Computed values

When SiO2 [Fd-3m] (+4.5% uniaxial strain along [111]) is calculated with PBE0@PBE, the computed Eg (direct) is 7.669 eV. When unstrained SiO2 (P42/mnm) is measured, the optical gap is 8.75 eV (single crystal, 290 K, optical absorption threshold). When Ag₃VSe₄ [Imm2, orthorhombic] is calculated with GGA-PBEsol, the volume is 24 A^3/atom. When Cu₂CdSiSeS₃ [P1, triclinic] is calculated with r²SCAN, the formation energy per atom is -0.6 eV per atom. When BaRh₃Sn₂ [P6/mmm, hexagonal] (-3% biaxial strain in the (11-20) plane) is calculated with GGA-PBEsol (remark: doubtful), the electronic DOS in a window of about ±0.2 eV centered on the Fermi energy is 0.312 states/eV per atom and the strain energy is 30.38 meV/atom. When BeZn₃Se₄ [I4̄2m, tetragonal] is calculated with GGA-PBEsol, the Hill-averaged shear modulus GH is 33.34 GPa, the VRH-averaged elastic modulus E is 86.06 GPa, the elastic modulus C11 is 97.45 GPa, the elastic modulus C12 is 54.15 GPa and the elastic modulus C13 is 54.00 GPa. When C₁₇H₁₀N₅O₈Se₄ [P1̄, triclinic] is calculated with HSE06+D3(BJ) (remark: doubtful: the cell isn't fully relaxed), the bulk modulus is 14 GPa. When Al₈N₂P₄SbAs [Fmm2, orthorhombic] (+1.5% uniaxial strain along [001]) is calculated with r²SCAN, the maximum first-shell As–neighbour separation r_max is 2.424 Å and the mean transverse strain ε_trans is -0.456 %. When Sc₂LiGa₂ [P4/mbm, tetragonal] is calculated with GGA-PBEsol, the electronic DOS in a window of about ±0.2 eV centered on the Fermi energy is 0.753 states/eV per atom. We ran PBEsol+SOC on dicobalt boride (Co₂B) [I4/mcm, tetragonal] and found that its electronic DOS in a window of about ±0.4 eV centered on the Fermi energy is 1.061 states/eV per atom, its largest atomic spin magnetic moment is 0.996 Bohr magnetons and its maximum absolute site-resolved orbital moment m_orb is 0.036 Bohr magnetons. When it is measured, the ordered moment is 0.76 μB (tetragonal I4/mcm, for Co, magnetization). When alpha-cristobalite germania [P4₁2₁2, tetragonal] (-1% uniaxial strain along [100]) is calculated with DD-RSH-CAM, the computed band gap is 8.2 eV. In experiments on unstrained GeO2 (rutile, P42/mnm), the optical gap is 5.35 eV (direct-allowed transition). We ran DFT-LDA on strontium metatantalate (SrTa₂O₆) [P3̄1m, trigonal] (+2.4% biaxial strain in the (10-10) plane, other dimensions held) and found that its computed band gap is 4.3 eV. Experimentally, unstrained SrTa2O6 (phase not stated) has a band gap of 4.4 eV (powder). When Y₂Ir₆B [Fm3̄m, cubic] (-2% biaxial strain in the (001) plane) is calculated with r²SCAN (remark: doubtful), the strain energy is 16.50 meV/atom. When B₄NP₂As [Pmm2, orthorhombic] (at 1 GPa) is calculated with DFT-LDA, the volume is 14 A^3/atom. When La4HF3Cl8 [Imm2] is calculated with HSE12, the computed band gap is 5.9 eV. We ran r²SCAN on TiMnFePt [F-43m] (remark: doubtful) and found that its formation energy per atom is -0.5 eV per atom. We ran r²SCAN on SrCuBi [P6̄m2, hexagonal] and found that its electronic DOS in a window of about ±0.2 eV centered on the Fermi energy is 0.220 states/eV per atom, its average Fermi velocity is 3.719 10⁵ m/s, its Hill-averaged shear modulus GH is 28.40 GPa, its VRH-averaged elastic modulus E is 70.82 GPa, its elastic modulus C11 is 106.9 GPa and its elastic modulus C12 is 40.57 GPa. When Pd₂Pt₃Ni₂ [I4mm, tetragonal] (on the lattice of Co2Pt3Ni2) is calculated with HSE, the electronic DOS in a window of about ±0.2 eV centered on the Fermi energy is 0.523 states/eV per atom, the spin polarization ratio near the Fermi energy is -52.44 % and the largest atomic spin magnetic moment is 0.981 Bohr magnetons. We ran SevenNet-l3i5 (machine-learned potential) on Au₂PdIn [I4/mmm, tetragonal] and found that its formation energy per atom is -0.3 eV per atom. When La₂Pt₈NiPd [P6₃/mmc, hexagonal] is calculated with r²SCAN, the volume is 18 A^3/atom. When CuO [P42/mmc] is calculated with PBEsol+DMFT, the maximum long-time d-shell magnetic moment in the paramagnetic phase is 0.831 Bohr magnetons and the maximum instantaneous local moment of a d shell is 0.937 Bohr magnetons. We ran GGA-PBEsol on In₆AlPSb₆ [Imm2, orthorhombic] and found that its volume is 32 A^3/atom. When TiVO4 [I-4m2] (+0.75% biaxial strain in the (001) plane) is calculated with GGA-PBEsol, the electronic DOS in a window of about ±0.2 eV centered on the Fermi energy is 0.519 states/eV per atom, the spin polarization ratio near the Fermi energy is 88.49 %, the largest atomic spin magnetic moment is 0.887 Bohr magnetons, the strain energy is 1.056 meV/atom and the mean biaxial stress (tension positive) is 2.282 GPa. When C₄H₇BrClNS₂ [Cc, monoclinic] is calculated with PET-MAD-S 1.6 (machine-learned potential), the volume is 14 A^3/atom. When RbCl₂ [I4/mmm, tetragonal] (+3% biaxial strain in the (110) plane, other dimensions held) is calculated with HISS, the computed band gap is 5.2 eV. We ran r²SCAN on ordered Cd₀.₆₂₅Hg₀.₃₇₅S [P3m1, trigonal] (P3m1 order with 38% unlike pairs) and found that its formation energy per atom is -0.6 eV per atom. We ran PET-MAD-S 1.6 (machine-learned potential) on Mg₃NbAu₄ [P4/mmm, tetragonal] and found that its volume is 17 A^3/atom. We ran HISS on Mn2AlB2 MAB phase [Cmmm] (-2% uniaxial strain along [001]) (remark: doubtful: the run may have ended in a false, metastable or unconverged electronic or spin state) and found that its volume is 9 A^3/atom. Experiment gives unstrained Mn2AlB2 (Cmmm) a volume of 9.35 Å³/atom (diffraction). We ran GGA-PBEsol on bcc Fe [Im-3m] (+3% biaxial strain in the (110) plane, other dimensions held) and found that its average nearest-neighbor distance is 2.436 Å, its smallest first-neighbour distance of iron is 2.436 Å and its maximum first-shell Fe–neighbour separation r_max is 2.484 Å. When Zn₅HgSe₆ [P1, triclinic] is calculated with PET-OMAD-S (machine-learned potential), the volume is 21 A^3/atom. We ran GGA-PBEsol on LiIBr₂ [P6₃/mmc, hexagonal] (remark: doubtful) and found that its mean high-frequency relative permittivity is 5.131 and its orientationally averaged refractive index in the long-wavelength limit is 2.265. We ran r2SCAN+D3(BJ) on ordered Zr₀.₅Hf₀.₅Se₂ [P2/m, monoclinic] and found that its mean distance between the hafnium site and the 6 closest atoms is 2.664 Å. When CdBH₅ [C2/c, monoclinic] (-0.5% biaxial strain in the (001) plane) is calculated with HSE, the computed Eg (direct) is 3.647 eV and the hole effective mass (harmonic mean over directions) is 1.013 m_0.